First-principles data

Task: estimate the PBE+D3(BJ) result for beta-GaS [P63/mmc] (-0.75% uniaxial strain along [1-100]).
Answer: volume 21 Å³/atom
When unstrained GaS (P63/mmc) is measured, the volume is 21.57 Å³/atom (diffraction).

Q: What does PET-MAD-S 1.6+D3(BJ) (machine-learned potential) give for ScSb3Se2Te4 [Pm]?
A: The volume is 30 Å³/atom.

Q: What does GGA-PBE give for h-MgO?
A: The volume is 11 Å³/atom.
Experimentally, MgO (Fm-3m) has a volume of 9.34 Å³/atom (diffraction).

Q: What does GGA-PBEsol give for beta-Sn3N4 (uniaxial strain ∥ [0001]: -1%)?
A: The volume is 16 Å³/atom.

Task: estimate the GGA-PBEsol result for orthorhombic VSiCSn [Pmm2] (remark: not the ground state; doubtful).
Answer: volume 16 Å³/atom

Q: What does PBE+D3 give for trigonal ZnGeNAs [P3m1] (at 2.5 GPa)?
A: The volume is 16 Å³/atom.

Q: What does DFT-LDA give for trigonal Mg2STe [P3m1]?
A: The volume is 27 Å³/atom.

Task: estimate the PW91 result for cubic MgZnIn4O8 [F-43m].
Answer: volume 13 Å³/atom

Q: What does SevenNet-l3i5 (machine-learned potential) give for tetragonal RuCoSi2 [P4/mmm] (under biaxial strain of +3% in the (001) plane)?
A: The volume is 12 Å³/atom.

Q: What does PBE+D3(BJ) give for trigonal Hf2SnTe6 [P-3m1]?
A: The volume is 30 Å³/atom.

Task: estimate the GGA-PBE result for Ca2AuN [Fm-3m].
Answer: volume 20 Å³/atom
As measured, Ca2AuN (Cmcm) has a volume of 19.89 Å³/atom (diffraction).

Task: estimate the MACE-MPA-0+D3(BJ) (machine-learned potential) result for hexagonal In2GaAlO6 [P-6m2].
Answer: volume 11 Å³/atom

Q: What does GGA-PBEsol give for tetragonal CdZnTe2 [P-4m2] (under biaxial strain of +2.4% in the (110) plane)?
A: The volume is 31 Å³/atom.

Q: What does GFN1-xTB (tight binding) give for orthorhombic Zr2SeS [Imm2]?
A: The volume is 21 Å³/atom.

Task: estimate the rev-vdW-DF2 result for monoclinic NiTi [P2_1/m].
Answer: volume 14 Å³/atom
As measured, it has a volume of 13.69 Å³/atom (diffraction).

Task: estimate the PET-OMat-S (machine-learned potential) result for MAX-phase Mo2GaC.
Answer: volume 13 Å³/atom